First-principles data

| crystal | space group | experiment | functional | result |
|---|---|---|---|---|
| Zn2SeTe | R-3m | - | DFT (r2SCAN) | formation energy per atom -0.36 eV per atom |
| Ba-Ga compound BaGa | Cmcm | - | r²SCAN+SOC | electronic DOS in a window of about ±0.2 eV centered on the Fermi energy 1.081 states/eV per atom; average vF 2.953 10⁵ m/s |
| monoclinic germanium monoarsenide | C2/m | band gap 0.8 eV (monoclinic layered, single crystal, 77 K, scanning tunnelling spectroscopy) | MS1 | theoretical Eg 0.64 eV |
| palladium platinum telluride (PdPt3Te4) | C2/m | - | rev-vdW-DF2 | theoretical Eg 0.00 eV |